First-principles data

ordered Ru2As0.5P0.5 [P4mm], substitutional Zn on the As site (Zn_As), 1/4 substitution; r2SCAN; mean density of states in a window of roughly ±0.4 eV centred on EF: 0.916 states/eV per atom
Ga4AlAs5 [I-4], (100) surface, 13.5 Å film; PBE+D4; computed smallest valence-to-conduction band gap at the same k-point: 0.923 eV; vs lab value: Al0.2Ga0.8As (alloy, F-43m): band gap 1.76 eV (film, low temperature, -400 mV bias, photocurrent onset)
Ga2AlP2Sb [P3m1], (11-20) surface, 8.0 Å film; PBE (remark: doubtful: it includes the strain energy of another functional's geometry); specific surface energy: 0.5 J m⁻²
NiPS3 [C2/m], 2D form, number of layers: 1; PBE+D3(BJ) (remark: not the ground state; doubtful); mean density of states in a window of roughly ±0.2 eV centred on EF: 0.224 states/eV per atom; electron spin polarization in an energy window around EF: -9.35 %
(010) ordered Zr0.5Ti0.5C surface [Pmmn], d_slab = 9.1 Å; PBEsol (remark: doubtful: it includes the strain energy of another functional's geometry); specific surface energy: 1.8 J m⁻²
K2ClBr [R-3m], (11-20) surface, 8.8 Å film; HSE06; ionization potential (IP): 6.5 eV
ordered Zr0.5Ti0.5N [R-3m], neutral Zr vacancy (V_Zr), 32-atom supercell, elemental reference states; r2SCAN (remark: doubtful: it includes the strain energy of another functional's geometry); energy of formation: 2.5 eV
Au3In [Pmmn]; LDA; atomic volume: 18 Å³ per atom; vs lab value: volume 17.98 Å³/atom (diffraction)
(0001) CaMg2Bi2 surface [P-3m1], d_slab = 22.8 Å; PW91 (remark: doubtful: it includes the strain energy of another functional's geometry); specific surface energy: 0.5 J m⁻²
B1 InN; r2SCAN; frequency of the highest optical mode at Γ in the computed cell: 500.5 1/cm
(100) Ag2CuSb surface [Pmn21], d_slab = 9.2 Å; PBEsol; mean density of states in a window of roughly ±0.2 eV centred on EF: 0.192 states/eV per atom
(100) ordered Hf0.5Zr0.5O2 surface [P21], d_slab = 10.2 Å; WC (remark: doubtful: it includes the strain energy of another functional's geometry); specific surface energy: 1.7 J m⁻²
(100) ZrPtGe2 surface [Pmn21], d_slab = 6.2 Å; PBE; specific surface energy: 1.1 J m⁻²
Ga2PN [P-4m2]; PBEsol; calculated density: 4.985 g/cm³; mean nearest-neighbour (NN) spacing: 2.099 angstrom; average distance d_avg from P to the 4 nearest atoms: 2.282 angstrom; average distance d_avg from N to the 4 nearest atoms: 2.038 angstrom
(010) Ge2SiN4 surface [P21/m], d_slab = 6.1 Å; MACE-MPA-0 (machine-learned potential); specific surface energy: 1.9 J m⁻²
(11-20) Sr2PH surface [P3m1], d_slab = 6.6 Å; PBEsol; ionization potential (IP): 3.2 eV
In4Sn3Pb [I-42m]; PBEsol; heat of formation: 0.0 eV per atom
(0001) Cu3Sn surface [P63/mmc], d_slab = 6.4 Å; r2SCAN (remark: doubtful); mean density of states in a window of roughly ±0.2 eV centred on EF: 0.378 states/eV per atom
bct C [I4/mmm]; GFN1-xTB (tight binding); atomic volume: 6 Å³ per atom; vs lab value: C (Fd-3m): volume 5.67 Å³/atom (323 K, diffraction)
ordered VMo4Ge1.5Si1.5 [C2], neutral Ge-on-Si antisite defect (Ge_Si) (next to 2 Ge and 8 Mo), 32 atoms per supercell; PBE; mean density of states in a window of roughly ±0.4 eV centred on EF: 0.644 states/eV per atom
(11-20) Sc2V surface [P-6m2], d_slab = 7.0 Å; PBEsol; mean density of states in a window of roughly ±0.2 eV centred on EF: 1.227 states/eV per atom; electron spin polarization in an energy window around EF: -21.44 %; maximum site-projected spin moment: 2.059 μ_B
SnSb2S2Te2 [R-3m]; r2SCAN (remark: doubtful: the average over energy may be far from the value at the Fermi level itself, and can even change the other way); mean density of states in a window of roughly ±0.4 eV centred on EF: 0.351 states/eV per atom
(11-20) HfTaSi2 surface [R-3m], d_slab = 7.3 Å; PBEsol; mean density of states in a window of roughly ±0.2 eV centred on EF: 0.539 states/eV per atom
PbSn3O4 [Amm2], 2D form, 2-layer; LDA; cleaving energy: 0.5 J m⁻²
YAu4Ag [F-43m], neutral Y-on-Au antisite defect (Y_Au), 24-atom supercell, elemental reference states; PBE (remark: doubtful: it includes the strain energy of another functional's geometry); energy of formation: -0.3 eV
TiS3 [P21/m], 2D form, number of layers: 1; PBE+D3(BJ); electron affinity χ: 5.1 eV
Bi2Sb2Te5Se, sheet; HSE06; computed Eg: 1.1 eV
ordered Mg0.5Zn0.5O [Cmmm]; MACE-MPA-0 (machine-learned potential); atomic volume: 13 Å³ per atom
ScAl2As3 [P-6m2], neutral Sc vacancy (V_Sc), 24 atoms per supercell; PBEsol; mean density of states in a window of roughly ±0.4 eV centred on EF: 0.364 states/eV per atom
(10-10) hexagonal CdTe surface, d_slab = 16.2 Å; PBE; ionization potential (IP): 5.3 eV; vs lab value: CdTe (F-43m): ionisation energy 5.8 eV
LiFeP [P4/nmm], neutral Fe-on-Li antisite defect (Fe_Li), 24 atoms per supercell; PBEsol; mean outward relaxation of the nearest neighbours around the defect: -0.023 angstrom; max. displacement of host atoms: 0.086 angstrom
InGaSeTe [R3m]; PBE+D3; bulk elastic modulus: 25 GPa